First-principles data

TiNbW2Co8 in P3m1 (+2.25% biaxial strain in the (11-20) plane) was studied in PBEsol, where its density of states within about 0.4 eV of the Fermi level equals 1.526 states/eV per atom, its spin polarisation near the Fermi level equals -3.81 %, its largest spin moment on one atom equals 0.455 μB, its energy relative to the unstrained cell equals 17.20 meV/atom and its mean in-plane stress, positive in tension equals 10.22 GPa.
Within SCAN, trigonal Ga3Al3N5P in P3m1 is found to have a density of states within about 0.4 eV of the Fermi level of 0.043 states/eV per atom.
tetragonal Fe6CoNi5 in P4/mmm ((001) plane strained biaxially by +3%) was studied in WC (remark: doubtful: the average over energy may be far from the value at the Fermi level itself, and can even change the other way), where its density of states within about 0.4 eV of the Fermi level equals 0.840 states/eV per atom.
trigonal Pt2Re2S7Se in P3m1 was studied in PBE+D3(BJ), where its density of states within about 0.4 eV of the Fermi level equals 0.746 states/eV per atom, its spin polarisation near the Fermi level equals 0.76 % and its largest spin moment on one atom equals 0.110 μB.
L10 PdFe in P4/mmm (spins alternating (100) planes) was studied in PBE, where its density of states within about 0.4 eV of the Fermi level equals 1.040 states/eV per atom and its largest spin moment on one atom equals 2.923 μB. In experiments on PdFe (P4/mmm), the ordered moment is 3.01 μB (for Fe, extrapolated from room temperature to 0 K, by neutron diffraction).
ZrCo6Ge3Si3 in P-6m2 (+2% biaxial strain in the (0001) plane) was studied in r2SCAN (remark: doubtful: the average over energy may be far from the value at the Fermi level itself, and can even change the other way), where its density of states within about 0.4 eV of the Fermi level equals 0.549 states/eV per atom.
Re2SSe3 in P-3m1 was studied in LDA, where its density of states within about 0.4 eV of the Fermi level equals 0.677 states/eV per atom.
monoclinic MgCdCu4O6 in Cm was studied in PBE (remark: doubtful), where its density of states within about 0.4 eV of the Fermi level equals 0.855 states/eV per atom and its spin polarisation near the Fermi level equals -20.18 %.
monoclinic CoZnO2 in Cm was studied in PBEsol (remark: doubtful), where its density of states within about 0.4 eV of the Fermi level equals 0.449 states/eV per atom.
Within LDA, orthorhombic Pb3CdSn2S6 in Cmmm is found to have a density of states within about 0.4 eV of the Fermi level of 0.051 states/eV per atom.
Within PBE, orthorhombic TaNb2N3 in Pmn21 ((001) plane strained biaxially by -1.6%) is found to have a density of states within about 0.4 eV of the Fermi level of 0.110 states/eV per atom, an energy relative to the unstrained cell of 13.19 meV/atom and a mean in-plane stress, positive in tension of -12.14 GPa.
Fe3Sn in Fm-3m (spins alternating (110) planes) was studied in r2SCAN, where its density of states within about 0.4 eV of the Fermi level equals 0.711 states/eV per atom, its largest spin moment on one atom equals 2.938 μB and its energy relative to the ferromagnetic start equals 154.8 meV per Fe atom. When Fe3Sn (P63/mmc) is measured, the ordered moment is 2.2 μB (for Fe, saturation magnetisation).
orthorhombic InCuO in Cmme was studied in LDA+U (remark: doubtful: the average over energy may be far from the value at the Fermi level itself, and can even change the other way), where its density of states within about 0.4 eV of the Fermi level equals 0.126 states/eV per atom.
Within r2SCAN, BaSrAu10 in P6/mmm (+1.6% uniaxial strain along [0001]) is found to have a density of states within about 0.4 eV of the Fermi level of 0.333 states/eV per atom.
Within PBE, tetragonal NbWMo2Si8 in I-4m2 is found to have a density of states within about 0.4 eV of the Fermi level of 0.246 states/eV per atom.
Within PBE+D3(BJ), trigonal TaAsBr in P-3m1 is found to have a density of states within about 0.4 eV of the Fermi level of 0.462 states/eV per atom.
Within PBE, MnFeCoNi9 in P4mm is found to have a density of states within about 0.4 eV of the Fermi level of 1.064 states/eV per atom, a spin polarisation near the Fermi level of -51.19 % and a largest spin moment on one atom of 3.233 μB.
Within PBEsol, Mn2AuZn in P4/mmm (-1% uniaxial strain along [110]) is found to have a density of states within about 0.4 eV of the Fermi level of 0.660 states/eV per atom, a largest spin moment on one atom of 3.327 μB, an energy relative to the unstrained cell of 0.504 meV/atom and a uniaxial stress, positive in tension of -1.149 GPa.
Within GFN1-xTB (tight binding), Nb3ReS4Se4 in P3m1 (at 4 GPa) is found to have a density of states within about 0.4 eV of the Fermi level of 0.950 states/eV per atom.
tetragonal TiVO4 in P-421m was studied in PBE, where its density of states within about 0.4 eV of the Fermi level equals 0.372 states/eV per atom, its spin polarisation near the Fermi level equals 92.13 % and its largest spin moment on one atom equals 1.073 μB.
Within r2SCAN, monoclinic Nb6CN5 in P2/m is found to have a density of states within about 0.4 eV of the Fermi level of 0.418 states/eV per atom.
Within LDA, orthorhombic NbMo2WSe8 in Pmm2 ((010) plane strained biaxially by +1.5%) is found to have a density of states within about 0.4 eV of the Fermi level of 0.335 states/eV per atom.
Within PBE, tetragonal Lu2PdGa8 in P4/mmm is found to have a density of states within about 0.4 eV of the Fermi level of 0.343 states/eV per atom.
trigonal As2AlB3N6 in P3m1 was studied in PBEsol+D3(BJ), where its density of states within about 0.4 eV of the Fermi level equals 0.183 states/eV per atom.